Calculated properties

CdEu4STe4 (space group R3m) / PET-OMat-S (machine-learned potential) / formation energy per atom: -1.48 eV per atom
CuCoWTi (space group Pmmm), under uniaxial strain of +2% in the [001] direction, other dimensions fixed / HISS / N(E) within ~0.2 eV of EF: 0.587 states/eV per atom / ⟨vF⟩: 4.575 10⁵ m/s / strain energy per atom: 4.463 meV atom⁻¹ / uniaxial normal stress (compression negative): 5.699 GPa
AgCu3Ge2Se2Te4 (space group P1) / DFT (PBEsol) / bulk modulus: 58 GPa
Pt10RhIr (space group C2/m), +1.5% (001) biaxial strain / DFT (r2SCAN) / wavenumber of the lowest-lying optical phonon at the Brillouin zone centre (negative if imaginary): 79.83 cm-1
In4BSb5 (space group Imm2) / PET-OMAD-S (machine-learned potential) / θD from elastic constants: 202.7 K
ScB3N4 (space group P-4m2) / mBEEF / average volume per atom: 7.6 Å3/atom
HfFe5 (space group F-43m), at 5 GPa / hybrid DFT (HSE06) / N(E) within ~0.2 eV of EF: 0.176 states/eV per atom / spin polarisation in the vicinity of the Fermi level: 47.59 % / largest atomic spin magnetic moment: 3.156 μB
TiRu2Ta (space group Fm-3m) / PBEsol+DMFT / largest long-lived d-shell local moment in the paramagnetic state: 0.113 μB / max. instantaneous d moment: 1.569 μB / mass enhancement factor: 1.148
ordered ZnSe0.25S0.5Te0.25 (space group Cm) / DFT (PBEsol) / speed of sound (longitudinal, polycrystalline): 4.535 km s⁻¹ / aggregate shear-wave velocity VS: 2.393 km s⁻¹ / θD from elastic constants: 284.0 K
cubic Laves phase Cr2Ti / TM / N(E) within ~0.2 eV of EF: 0.525 states/eV per atom
Co2Al2SiGe (space group Imma) / GAM / N(E) within ~0.4 eV of EF: 0.510 states/eV per atom / spin polarisation in the vicinity of the Fermi level: 1.10 % / largest atomic spin magnetic moment: 0.103 μB
Pt2PdPbO6 (space group Cmmm) / GAM (remark: without LO-TO splitting) / ω_max(Γ): 525 cm-1
CuMgKSe2 (space group P2/c), external pressure of 2 GPa / DFT (r2SCAN) / static dielectric constant: 9.6
Mg2CaP2O8 (space group P-3) / DFT (PBEsol) / electron band mass: 0.50 m_0
SnMo4S3Se7 (space group P3m1) / r2SCAN+rVV10 / N(E) within ~0.4 eV of EF: 0.506 states/eV per atom
pyrochlore Y2Hf2O7 (space group Fd-3m) / hybrid DFT (HSE06) (remark: doubtful: it includes the strain energy of another functional's geometry) / formation energy per atom: -3.68 eV per atom
zirconium monotelluride (space group P4/nmm), +1.2% (001) biaxial strain / vdW-DF3-opt1 (remark: without LO-TO splitting) / ω_max(Γ): 187 cm-1
GaSbAs2 (space group R-3m) / DFT (PBEsol) / computed band gap Eg: 0.00 eV
RhW4 (space group R-3m) / DFT (PBEsol) / ρ(300 K): 46.8 uOhm cm
Cd5STe2Se2 (space group P1) / HISS / electron band mass: 0.13 m_0
Mn2FeSn3 (space group Cmmm) / DFT (r2SCAN) (remark: doubtful) / bulk modulus: 52 GPa
AlB2-type HfB2 (space group P6/mmm), -1.5% uniaxial strain along [11-20] / DFT (r2SCAN) (remark: without LO-TO splitting) / ω_max(Γ): 861 cm-1
BeCsAs (space group C2/m) / r2SCAN+rVV10 / average volume per atom: 28.5 Å3/atom
Al2BP2As (space group I-4m2) / TASK / computed band gap Eg: 1.38 eV
ordered Zr0.25Ti0.75Ag (space group P4mm) / PET-MAD-S 1.6 (machine-learned potential) / bulk modulus: 119 GPa
Zn2GeO4 (space group Cmmm) / DFT (r2SCAN) / average volume per atom: 10.4 Å3/atom; vs measured: Zn2GeO4 (R-3): volume 13.41 Å³/atom (diffraction)
tantalum monosulfide (space group P6_3/mmc) / DFT-LDA (remark: without LO-TO splitting) / ω_max(Γ): 403 cm-1
GaPdNb (space group I4mm) / r2SCAN+SOC / N(E) within ~0.2 eV of EF: 0.378 states/eV per atom / ⟨vF⟩: 5.178 10⁵ m/s
Zn2NiSi (space group I4/mmm), in the NiCu2Si lattice / hybrid DFT (HSE06) (remark: doubtful: the cells may be in different spin or electronic states, so their differences needn't come from the stated change) / N(E) within ~0.2 eV of EF: 0.203 states/eV per atom / spin polarisation in the vicinity of the Fermi level: 7.32 % / largest atomic spin magnetic moment: 0.210 μB
wurtzite BAs (space group P63mc), +1% biaxial strain in the (10-10) plane / DFT (r2SCAN) / wavenumber of the lowest-lying optical phonon at the Brillouin zone centre (negative if imaginary): 139.3 cm-1 / mean phonon thermal conductivity κph at a temperature of 300 K: 1005 W m⁻¹ K⁻¹ / in-plane (⊥ c) lattice thermal conductivity at room temperature: 1095 W m⁻¹ K⁻¹ / c-axis component of the lattice thermal conductivity tensor at room temperature: 826.5 W m⁻¹ K⁻¹ / directionally averaged lattice thermal conductivity at room temperature without isotope scattering: 1156 W m⁻¹ K⁻¹; vs measured: BAs (zincblende, F-43m): thermal conductivity 1000 W/(m K) (single crystal, grown by CVT with NH4I); unstrained BAs (F-43m): thermal conductivity 1320 W/(m K) (295 K); unstrained BAs (cubic, F-43m): thermal conductivity 1300 W/(m K)
SnCoCuAu (space group P3m1) / vdW-DF3-opt1 / computed band gap Eg: 0.00 eV
Ag2BaSiSe4 (space group I-42m) / MS-B86bl / computed direct band gap: 1.446 eV